Crystal & Symmetry & Case & observed & Method & Result \\
\hline
4H-ZnS & P6$_3$mc & - & band gap = 3.85 eV (4H) & DFT-HSE06 & calculated minimum direct band gap 3.318 eV \\
Ga2AlBP4 & P3m1 & +3% biaxial strain in the (10-10) plane & - & DSH & calculated minimum direct band gap 1.286 eV \\
YN & P6$_3$/mmc & - & YN (Fm-3m): smallest direct gap = 1.45 eV (powder, optical absorption edge) & DFT (LDA) & calculated minimum direct band gap 0.771 eV \\
VBiO5 & C2/c & - & - & r²SCAN50+SOC & calculated minimum direct band gap 5.378 eV \\
ZrSn$_2$S$_2$Se$_4$ & P3m1 & - & - & rVV10 & calculated minimum direct band gap 0.768 eV \\
MgCd$_2$S$_3$ & P$\bar{3}$m1 & -0.5% biaxial strain in the (0001) plane & - & WC & calculated minimum direct band gap 1.334 eV \\
CaB$_2$TiO$_6$ & R$\bar{3}$c & - & - & HISS+SOC & calculated minimum direct band gap 5.986 eV; directionally averaged hole effective mass (harmonic mean) 2.186 m0 \\
t-ZrO$_2$ & - & +2% uniaxial strain along [001], other dimensions held & ZrO2 (tetragonal, P42/nmc): smallest direct gap = 5.87 eV (film, nanostructure, 5 nm layers in Al2O3 nanolaminate, Al2O3 absorption subtracted, optical transmission and reflection) & MS-B86bl & calculated minimum direct band gap 4.519 eV \\
2H-AgAlO$_2$ & - & -0.75% biaxial strain in the (11-20) plane & - & M06-2X & calculated minimum direct band gap 7.679 eV \\
Li$_3$BrICl & Cc & +0.75% biaxial strain in the (100) plane & - & r²SCANh & calculated minimum direct band gap 5.647 eV \\
MgGeN2 & I-42d & -3.6% biaxial strain in the (110) plane & MgGeN2 (Pna21): band gap = 4.28 eV (film, optical transmittance) & DFT-r2SCAN & calculated minimum direct band gap 3.374 eV \\
ordered In$_{0.2}$Ga$_{0.8}$P & R3m & +1% uniaxial strain along [0001] & - & HISS & calculated minimum direct band gap 2.373 eV \\
Li$_2$Mg$_2$TlGaO$_6$ & C2 & +1.5% biaxial strain in the (001) plane & - & DFT-r2SCAN & calculated minimum direct band gap 2.510 eV \\
Be$_2$SnSiAs$_4$ & I$\bar{4}$ & +1.6% biaxial strain in the (110) plane & - & HISS & calculated minimum direct band gap 1.837 eV; strain energy per atom 5.943 meV per atom; average in-plane normal stress (+ tensile, − compressive) 2.875 GPa \\
Al$_2$SiSe & I$\bar{4}$2d & on the lattice of Al2SiTe & - & DD-RSH-CAM & calculated minimum direct band gap 1.830 eV \\
ordered In$_{0.25}$Al$_{0.75}$As & Pmm2 & - & - & HISS & calculated minimum direct band gap 2.261 eV \\